[r2SCAN meta-GGA] AuCu3-type In3Sc (Pm-3m, No. 221): volume per atom = 23 Å³ per atom; vs experimental value: volume 22.18 Å³/atom (diffraction)
[DFT-LDA] B6Nb2V (R-3m, No. 166): electronic DOS in a window of about ±0.4 eV centered on the Fermi energy = 0.402 states/eV per atom, mixing energy relative to NbB2 and VB2 in the P6/mmm structure = 33.13 meV per atom
[HSE06 hybrid DFT] calcium fluoride (Fm-3m, No. 225), at 8 GPa: calculated smallest direct gap = 10.28 eV; vs experimental value: CaF2 (Fm-3m) at ambient pressure: smallest direct gap 12.1 eV (far-UV reflectance)
[DFT-LDA] AlB2 (P6/mmm): calculated bandgap energy = 0.0 eV
[SevenNet-l3i5 (machine-learned potential)] B2 cobalt aluminide, +0.75% uniaxial strain along [110]: lowest optical phonon frequency at Γ (imaginary shown as negative) = 290.9 cm^-1
[PET-OMAD-S (machine-learned potential)] B6Hf2Y (R-3m, No. 166): Voigt–Reuss–Hill shear modulus = 192.2 GPa, Young's modulus E in the Hill approximation = 440.9 GPa, highest Γ-point phonon frequency of the simulation cell = 753.2 cm^-1, mixing energy relative to YB2 and HfB2 in the P6/mmm structure = 7.651 meV per atom, ν_VRH = 0.147, v_L (polycrystal) = 7.151 km s⁻¹
[r2SCAN meta-GGA] zinc-blende cadmium selenide (F-43m, No. 216): calculated bandgap energy = 1.0 eV; vs experimental value: band gap 1.7 eV (zincblende, 300 K)
[HSE06@PBE] Mg3Sb2 (P-3m1), -1% uniaxial strain along [11-20]: calculated smallest direct gap = 1.790 eV
[PET-MAD-S 1.6 (machine-learned potential)] Mo2W (I4/mmm, No. 139): lowest optical phonon frequency at Γ (imaginary shown as negative) = 138.2 cm^-1
[GGA-PBEsol] B2 RuTi (Pm-3m, No. 221): electronic DOS in a window of about ±0.2 eV centered on the Fermi energy = 0.262 states/eV per atom, average Fermi velocity = 6.898 10⁵ m/s, unscreened plasma energy averaged over polarisation directions = 4.962 eV, direction-averaged ρλ = 14.56 10⁻¹⁶ Ω m²
[PET-OMat-S (machine-learned potential)] ordered AlSb0.25P0.75 (P-43m, No. 215): mixing energy relative to AlP and AlSb in the F-43m structure = 57.62 meV per atom
[PET-OMat-S (machine-learned potential)] AlAsBN (R3m, No. 160), -3% biaxial strain in the (0001) plane, other dimensions held: ΔE vs. the undeformed cell = 28.50 meV per atom, mean in-plane normal stress in the tension-positive convention = -12.70 GPa